RbHg2InTe4 in I222 was studied in DFT (r2SCAN), where its formation energy equals -0.54 eV per atom. Within DFT (r2SCAN), Ba<sub>4</sub>SiCl<sub>4</sub> in C2/m is found to have a formation energy of -2.08 eV per atom. Within WC, Cr6N2AsP in I-42m (remark: doubtful: it includes the strain energy of another functional's geometry) is found to have a formation energy of -0.53 eV per atom. Within DFT (PBEsol), Ba2Ge2AsP3 in C2 is found to have a formation energy of -0.58 eV per atom. Within MACE-MPA-0 (machine-learned potential), Mg<sub>3</sub>CdCu<sub>6</sub>Si<sub>2</sub> in P3m1 is found to have a formation energy of -0.18 eV per atom. Within r²SCAN+rVV10, Hf2AgZn2 in P4/mbm is found to have a formation energy of -0.17 eV per atom. Nb<sub>4</sub>Pd<sub>8</sub>TlInGa<sub>2</sub> in Fmmm was studied in PET-MAD-S 1.6 (machine-learned potential), where its formation energy equals -0.34 eV per atom. La<sub>4</sub>Ir<sub>8</sub>Si<sub>7</sub>Ge in I-42m was studied in DFT (PBEsol), where its formation energy equals -1.03 eV per atom. Within SevenNet-0 (machine-learned potential), anti-K2NiF4-type K<sub>4</sub>OBr<sub>2</sub> is found to have a formation energy of -1.55 eV per atom. A sheet of Zr2SSe2Te in Cm (1 layer) was studied in rev-vdW-DF2 (remark: doubtful: it includes the strain energy of another functional's geometry), where its formation energy equals -1.24 eV per atom. Within hybrid DFT (HSE06), V3Al2C in P4132 is found to have a formation energy of -0.52 eV per atom. Sc2FePt in P4/mmm was studied in PET-OMat-S (machine-learned potential), where its formation energy equals -0.68 eV per atom. Within MACE-MPA-0+D3(BJ) (machine-learned potential), NaAlP<sub>2</sub>Se<sub>6</sub> in C2 is found to have a formation energy of -0.53 eV per atom. TiV<sub>5</sub>Pd<sub>3</sub> in Fmm2 was studied in MACE-MPA-0 (machine-learned potential) (remark: doubtful: it relaxed to a cell whose proportions differ from the given one's by over 8%), where its formation energy equals -0.12 eV per atom. Within DFT (r2SCAN), CaMg5AlGa in C2/c is found to have a formation energy of -0.13 eV per atom. Within DFT (LDA), BaSiO<sub>3</sub> in R-3m is found to have a formation energy of -3.37 eV per atom. Experiment gives BaSiO3 (P212121) a formation enthalpy of -3.365 eV/atom (tabulated standard value). Within PET-OMAD-S (machine-learned potential), MgPdAu<sub>6</sub> in I4/mmm is found to have a formation energy of -0.26 eV per atom. InAu<sub>3</sub>Sb in Pmmn was studied in PET-MAD-S 1.6 (machine-learned potential), where its formation energy equals -0.08 eV per atom. Ba2ZnCdO2S2 in Cm was studied in DFT (PBEsol), where its formation energy equals -1.75 eV per atom. Within N12, La<sub>3</sub>Co<sub>3</sub>Sb in P6<sub>3</sub>/m (remark: doubtful: it includes the strain energy of another functional's geometry) is found to have a formation energy of -0.38 eV per atom. TiNb<sub>2</sub>Ge<sub>6</sub> in C222 was studied in optB86b-vdW (remark: doubtful: it includes the strain energy of another functional's geometry), where its formation energy equals -0.42 eV per atom. Na3Sr3Sb2Bi in P-62m was studied in r²SCAN+D4, where its formation energy equals -0.98 eV per atom. Hg6TeSSe4 in Cm, no. 8 was studied in DFT (PBEsol), where its formation energy equals -0.17 eV per atom. MnFe<sub>5</sub>Pt<sub>2</sub>Ni<sub>8</sub> in P1 was studied in DFT (PBEsol), where its formation energy equals -0.08 eV per atom.